Computed values

Calculations on Cr2Te2S (Pbcn) with r2SCAN+rVV10 fit to orders, Monte Carlo yield a Curie temperature from energy mapping of 322 K.

Calculations on Ba3HfSe5 (P-1) with DFT (r2SCAN) yield a net magnetic moment μ of 0.0 Bohr magnetons per atom.

Calculations on the (031) surface plane of NiFe2O4 (Ima2) with r2SCAN+U (remark: may be polar) yield a surface energy γ of 1.4 J m-2.

Calculations on cubic PbZrO3 with DFT (r2SCAN) yield an average volume per atom of 14 Å3/atom. Measurements on PbZrO3 (Pbam) find a volume of 14.25 Å³/atom (300 K, diffraction).

Calculations on Hg2Te (Imm2) with r2SCAN+rVV10 yield a ΔE_f of -0.1 eV/atom.

Calculations on BaFe2O3(OH)2·7H2O (P-1) with r2SCAN+U+rVV10 yield an average volume per atom of 9 Å3/atom.

With r2SCAN+rVV10, we obtain for the (11-22) surface of Ga2Sb2S (P-6m2) (remark: perhaps lowered by a distortion) a surface energy γ of 0.3 J m-2.

Calculations on TiTa3N4 (Pm-3m) with DFT (r2SCAN) yield an average volume per atom of 10 Å3/atom.

With DFT (r2SCAN), we obtain for Mn2Ga3Si2 (I4/mmm) a mass per unit volume of 6.48 g/cm^3, a cohesive energy of the solid of 3.47 eV/atom and an electronic DOS g(E_F) of 0.429 per eV per atom.

With r2SCAN+DMFT at 600 K with a fixed double counting, paramagnetic, we obtain for Mn3Fe3Si2B (P-62m) (double counting: fixed, bands: r2scan, kelvin: 600) an energy gap from paramagnetic DMFT of 0.0 eV, a long-time local moment from DMFT of 2.24 μ_B and an instantaneous on-site magnetic moment m_inst (DMFT) of 2.75 μ_B.

Calculations on ScGaTe2Se (Cmc21) with r2SCAN+rVV10 yield an average volume per atom of 29 Å3/atom.

With DFT (r2SCAN), we obtain for Na4MoSe5 (P-1) a computed E_g^dir of 0.41 eV.

Calculations on the (111) surface plane of Ba4Be4Si19 (I-43m) with DFT (r2SCAN) (remark: may be polar) yield a surface energy γ of 1.2 J m-2.

Calculations on the (10-10) surface plane of S (R-3) with r2SCAN+D4 yield an ionization energy of 5.6 eV.

With DFT (r2SCAN), we obtain for the (001) surface of Ba2LaNb5O15 (P4/mbm) a surface energy γ of 1.1 J m-2.

With DFT (r2SCAN), we obtain for Fe3CoIr2 (P-3m1) an incompressibility of 221 GPa.

Calculations on Li4CaTeI4 (C2/m) with DFT (r2SCAN) yield a computed E_g of 3.6 eV.

With r2SCAN+rVV10, we obtain for NiSi2S5 (C2/m) a largest atom-resolved magnetic moment of 1.43 μ_B, a spontaneous magnetization of 0.00 T and an energy gain of the FM state over the most stable alternative spin configuration of -17 meV per magnetic atom.

Calculations on Zr2WN4 (Pmmn) with DFT (r2SCAN) yield a computed E_g of 0.0 eV.

Calculations on Ce2MnSe4 (P21) with DFT (r2SCAN) (remark: not an altermagnet, but too close in energy to one to be ranked) yield a maximum spin polarization of the current over all directions of 0.00 %, a largest altermagnetic band splitting of 0.00 eV and a mean altermagnetic spin-splitting energy ⟨ΔE⟩ of 0.000 eV.

Calculations on Nb4V2Si5 (Ibam) with DFT (r2SCAN) yield a net magnetic moment μ of 0.0 Bohr magnetons per atom.

With DFT (r2SCAN), we obtain for Y2CrNiSi4 (Pmmn) an average volume per atom of 17 Å3/atom.

Calculations on Lu2BeO4 (C2/m) with DFT (r2SCAN) yield a rigidity modulus of 128 GPa and an E-modulus of 319 GPa.

With r2SCAN+U, we obtain for NiSiO4 (C2/m) a mass per unit volume of 3.95 g/cm^3 and an energy relative to competing phases of 72 meV/atom.